Computed values

We ran PET-OMat-S (machine-learned potential) on a nanosheet of orthorhombic germanium monosulfide (space group No. 62) (1-layer slab) (remark: doubtful: it includes the strain energy of another functional's geometry) and found that its formation energy per atom is -0.2 eV per atom. We ran MACE-MPA-0 (machine-learned potential) on K3B2Ta2NbO12 (space group Amm2) and found that its formation energy per atom is -2.7 eV per atom. We ran WC on stolzite (lead tungstate) (remark: doubtful: it includes the strain energy of another functional's geometry) and found that its formation energy per atom is -1.9 eV per atom. Measurements on it find a formation enthalpy of -1121 kJ/mol, or -1.937 eV/atom (298 K, Kubaschewski's thermochemical tables). We ran PET-OMat-S (machine-learned potential) on a sheet of WMoSe4 (space group Pmma) (1 layer) (remark: doubtful: it includes the strain energy of another functional's geometry) and found that its formation energy per atom is -0.6 eV per atom.